C10H5F3N4S (P-1): theory against experiment

Volume: calculated: r2SCAN+rVV10 10.68 Å³/atom | expt.: 11.54 Å³/atom (293 K, diffraction)